Simulation summary

Within r2SCAN+rVV10, orthorhombic MgSiN2 (Pna21) is found to have a theoretical least direct gap of 5.18 eV. In experiments on MgSiN2 (Pna21), the smallest direct gap is 6.35 eV (film, optical transmittance).